Formula	Symmetry	Case	Theory	Remark	Result	experiment
NaCaTiTaO6	Pc	-	DFT-r2SCAN	-	crystallographic density Dx 5.64 g/cm³; cohesive energy per atom 6.45 eV atom⁻¹	-
In2MgO6Sn	R3, no. 146	-	DFT-HSE06	-	average volume per atom 12 Å³ per atom	-
Li2MgSiTe4	I-4, no. 82	-	r2SCAN, of the electrons alone, at long wavelengths	-	optical index n 2.343; Δn 0.068	-
AsCd2InS2	Cmc21, no. 36	-	r2SCAN+rVV10	-	K0 61 GPa	-
B3Hf2(010) slab	Cmcm, no. 63	-	r2SCAN+rVV10	-	γ_surf 2.5 J/m^2	-
Al2SiO5	Pnnm	temperature: 600	Boltzmann equation in PET-MAD, on a structure that the potential relaxed and DFT didn't	-	average lattice thermal conductivity at 600 K from the Boltzmann transport equation with a machine-learned potential 5.18 W m⁻¹ K⁻¹; lattice thermal conductivity along the most conductive direction at 600 K from the Boltzmann transport equation with a machine-learned potential 6.32 W m⁻¹ K⁻¹; lattice thermal conductivity along the least conductive direction at 600 K (BTE, machine-learned potential) 3.87 W m⁻¹ K⁻¹; max-to-min anisotropy ratio of the phonon thermal conductivity at 600 K from BTE calculations with a machine-learned force field 1.63; directionally averaged lattice thermal conductivity κL of the isotopically pure crystal at 600 K from the phonon BTE with an ML potential 5.18 W m⁻¹ K⁻¹; average phonon linewidth-to-frequency ratio at 600 K from the Boltzmann transport equation with a machine-learned interatomic potential 3.84 %	-
Bi2Th(001) slab	P4/nmm, no. 129	-	r2SCAN+rVV10	-	work function 4.7 eV	-
CGaTi2 MAX phase(10-10) slab	-	-	DFT-r2SCAN	-	γ_surf 2.0 J/m^2	-
rhombohedral BN(11-20) slab	-	-	DFT-r2SCAN	-	γ_surf 3.8 J/m^2	-
Al4MgP6Si	P21, no. 4	-	DFT-r2SCAN	-	heat of formation -0.7 eV atom⁻¹	-
As2GeI2Zn2	P-4m2, no. 115	temperature: 600, bands: hse06, carriers: electrons, doping: 19	strained cells' levels (r2SCAN, without spin-orbit coupling)	-	electron deformation potential 3.4 eV	-
InSe2Ta3	P4/mmm, no. 123	-	DFT-PBEsol	-	heat of formation -0.4 eV atom⁻¹	-
O4Sc3	Cmmm, no. 65	-	DFT-r2SCAN	-	K0 147 GPa	-
IrRhS3	R-3, no. 148	-	r2SCAN+rVV10	-	crystallographic density Dx 8.01 g/cm³; E_hull (compound itself excluded from the hull) 3 meV/atom; cohesive energy per atom 5.11 eV atom⁻¹	-
ErLiSe2	R-3m, no. 166	-	DFT-r2SCAN	-	average volume per atom 23 Å³ per atom	-
FeO8Pt2Sb	Imm2, no. 44	-	r2SCAN+U	-	heat of formation -1.2 eV atom⁻¹	-
GeSe4Zn2	I-42m, no. 121	wavelength: 1550	at 1550 nm, r2SCAN carried to HSE06's gap by Miller's rule	-	maximum phase-matched d_eff at 1550 nm 0.00 pm/V; phase-matched second-harmonic figure of merit d_eff²/n³ at a fundamental wavelength of 1550 nm 0.00 pm²/V²; powder SHG coefficient at 1550 nm 29.62 pm/V; max. d_SHG (all polarizations parallel, λ = 1550 nm) 40.46 pm/V	-
hexagonal Li3P	P63/mmc, no. 194	-	r2SCAN+rVV10	-	average volume per atom 15 Å³ per atom	volume 14.63 Å³/atom (167 K, diffraction)
AlO4W	Pmn21, no. 31	temperature: 300	r2SCAN+U	-	maximum directional κL at 300 K from the r2SCAN+U phonon Boltzmann transport equation 25.15 W m⁻¹ K⁻¹; κl,avg (300 K, isotopically pure, BTE, r²SCAN+U) 14.11 W m⁻¹ K⁻¹; relative weight of four-phonon processes in the scattering of heat-conducting phonons at 300 K (r2SCAN+U Boltzmann transport) 2.9 %; phonon mean free path at 50% cumulative lattice thermal conductivity at 300 K (BTE, r2SCAN+U) 57.4 nm; BTE-calculated LTC along the a axis at 300 K using r2SCAN+U 25.15 W m⁻¹ K⁻¹; lattice thermal conductivity along the b axis at 300 K (BTE, r2SCAN+U) 8.82 W m⁻¹ K⁻¹	-
Ba5Bi6O18	C2/c, no. 15	-	DFT-r2SCAN	-	calculated E_gap 0.0 eV	-
AlIrSc2	Fm-3m, no. 225	spin-orbit: if heavy	the Boltzmann equation for a metal (on r2SCAN's electron-phonon coupling, with PBEsol's spin-orbit correction)	-	r2SCAN electron-phonon resistivity at 300 K, SOC-corrected where applicable 51.15 μΩ cm; electrical resistivity due to phonon scattering at 300 K in the direction of highest conductivity (r²SCAN plus any spin-orbit coupling correction) 51.15 μΩ cm; ρ_max/ρ_min over directions (r2SCAN, SOC-corrected where applicable) 1.00; conduction-electron mean free path at 300 K calculated with r2SCAN plus any correction for spin-orbit interaction 6.5 nm; Drude relaxation time at 300 K 15.3 fs; r2SCAN resistivity of a square wire of width 8 nm at 300 K, including any spin-orbit correction 74.5 μΩ cm	-
CaCu2Ga(201) slab	Pnma, no. 62	-	DFT-r2SCAN	-	γ_surf 1.0 J/m^2	-
IrRe7	P-6m2, no. 187	-	DFT-r2SCAN	-	crystallographic density Dx 21.29 g/cm³; E_hull (compound itself excluded from the hull) 7 meV/atom; cohesive energy per atom 7.60 eV atom⁻¹; density of states at the Fermi level 0.69 per eV per atom	-
CsPbCu4Br7	F-43m	-	DFT-HSE06	-	calculated E_gap 3.1 eV	-
Os2P2Th	Pnma, no. 62	-	DFT-r2SCAN	-	K0 220 GPa	-
F6MnZr	R-3, no. 148	-	r2SCAN+U+rVV10	-	calculated lowest direct bandgap 4.60 eV	-
O2Si	Pm, no. 6	-	DFT-r2SCAN	without LO-TO splitting	highest optical phonon frequency at Γ 1267 cm⁻¹	O2Si (P42/mnm): highest zone-centre phonon 966.2 cm⁻¹ (Raman)
AlS3Si	Cmc21, no. 36	-	optB88-vdW	-	magnetic moment per atom 0.0 μB per atom	-
Po2Te3	C2/m	(20-1) surface	r2SCAN+rVV10	-	work function 4.8 eV	-
Be2N8Si5(102) slab	P-42m, no. 111	-	DFT-r2SCAN	may be polar	γ_surf 3.0 J/m^2	-
IrLi4	I4/m, no. 87	-	DFT-PBEsol	-	crystallographic density Dx 5.35 g/cm³; density of states at the Fermi level 0.45 per eV per atom	-
AsHgKRa	F-43m, no. 216	-	r2SCAN+rVV10	-	heat of formation -0.7 eV atom⁻¹	-